La-Fe-Al compound LaFe3Al2 [Cmmm], (201) surface plane by DFT-r2SCAN -> work function 3.59 eV
Sc-Ru compound Sc5Ru [C2/m], without spin polarization by r2SCAN+rVV10 -> density 4.11 g/cm^3, cohesive energy per atom 4.83 eV/atom, Fermi-level density of states 1.064 per eV per atom
BaGa2SiSe6 [P1] by the study of doping limits (r2SCAN+rVV10, against HSE06's band edges) -> n-type dopability limit below the conduction-band minimum (CBM) 1.02 eV, p-type doping limit relative to the valence band maximum 0.73 eV
Sc4Ga2O [I4/mmm], neutral Ga vacancy, Ga-rich by DFT-r2SCAN -> defect formation enthalpy ΔHf 2.90 eV
BaGa2GeS6 [P1] by DFT-r2SCAN -> density 3.78 g/cm^3, decomposition energy ΔEd (compound minus competing phases) 10 meV/atom, cohesive energy per atom 4.03 eV/atom; vs measured: BaGa2GeS6 (trigonal, R3): density 3.89 g/cm³ (X-ray density)
Mg-Au compound MgAu2 [I4/mmm] by DFT-r2SCAN -> net spin moment 0.00 μB/atom
zirconium carbide (Zr6C5) [C2/m] by DFT-r2SCAN -> density 6.39 g/cm^3, decomposition energy ΔEd (compound minus competing phases) -15 meV/atom, cohesive energy per atom 7.53 eV/atom, Fermi-level density of states 0.23 per eV per atom
silver gallium telluride (AgGaTe2) [I-42d], without spin polarization by r2SCAN+rVV10 -> volume 30.1 Å^3/atom; vs measured: AgGaTe2 (I-42d): volume 29.51 Å³/atom (diffraction)
Cd1 Cu2 Se2 Si1 Te2 [Fmm2] by the study of doping limits (r2SCAN+rVV10, against HSE06's band edges) -> n-type dopability limit below the conduction-band minimum (CBM) 0.61 eV, p-type doping limit relative to the valence band maximum -0.11 eV, lesser of the p-type doping limit above EV and the n-type doping limit below EC -0.11 eV
F3 Mg3 N1 [Pm-3m], gap: HSE06, wavelength: 589, thickness: 500 by r2SCAN with independent particles and HSE06's gap, where absorption reaches 1 per μm -> photon energy at which the absorption coefficient reaches 1 μm⁻¹ 5.34 eV
magnesium thallium germanide (Mg31TlGe16) [I-43m], element: Tl by a learned potential, harmonic, on a structure that the potential relaxed and DFT didn't -> frequency of the softest zone-centre optic mode with a machine-learning interatomic potential (negative when imaginary) 62 cm^-1, ML-potential frequency of the top Gamma-point phonon excluding the LO shift 329 cm^-1, lowest phonon frequency at cell-doubling wavevectors from a machine-learning potential (negative if imaginary) 52 cm^-1, most negative phonon frequency (MLIP, 0 if no imaginary modes) 0 cm^-1, phonon ω_max (MLIP) 329 cm^-1, first moment of the normalised phonon DOS from a machine-learned potential 188 cm^-1
Na2SiO3 [Cmc21] by r2SCAN+rVV10 -> volume 12.6 Å^3/atom; vs measured: volume 12.58 Å³/atom (diffraction)